DFT results

## tetragonal AlB2N3 (I-4m2), +1% biaxial strain in the (100) plane
DFT (LDA) results
strain energy E_s: 3.318 meV per atom
average in-plane stress (tensile positive): 7.842 GPa

## hexagonal Li3P, -1% biaxial strain in the (11-20) plane
DFT-PBEsol results
crystallographic density D_x: 1.529 g/cm3
strain perpendicular to the (11-20) plane: 0.243 %
lab value: unstrained Li3P (hexagonal, P63/mmc): density = 1.44 g/cm³ (calculated from X-ray cell)

## rhombohedral Zr2LuB6 (R-3m)
DFT-PBEsol results
longitudinal sound velocity v_l (polycrystalline): 8.405 km/s
aggregate shear-wave velocity V_S: 5.492 km/s
elastic Debye temperature θ_D: 823.2 K

## half-Heusler NiTiSi
DFT-PBEsol results
remark: doubtful
ε_s: 27.5

## TaWMoRu (F-43m)
vdW-DF-cx results
computed energy band gap: 0.00 eV

## TiSnS4 (I-4), on the lattice of ZrSnS4
HSE03 results
computed energy band gap: 1.75 eV

## rhombohedral ordered Ga0.5In0.5N (R-3m)
DFT (LDA) results
remark: doubtful: the gap is so narrow that the bands may be crossed or inverted
computed energy band gap: 0.12 eV
lab value: Ga0.5In0.5N (alloy, wurtzite, P63mc): band gap = 1.75 eV (film, 295 K, optical absorption)

## rhombohedral ordered Hg0.5Zn0.5Se (R3m)
DFT-PBEsol results
remark: without LO-TO splitting
top zone-centre optical mode: 209 cm^-1